DFT results

Calculations on hexagonal BN (+1.5% shear strain between [11-20] and [1-100]) with r2SCAN+rVV10 (remark: without LO-TO splitting) yield a highest phonon wavenumber at q = 0 (without LO–TO splitting) of 1381 cm⁻¹. Experimentally, unstrained BN (hexagonal, P63/mmc) has a highest zone-centre phonon of 1370 cm⁻¹ (Lorentz oscillator parameters from literature infrared data).

Calculations on HfPtSi (space group F-43m) (at 10 GPa) with r²SCAN yield a computed smallest valence-to-conduction band gap at the same k-point of 2.551 eV.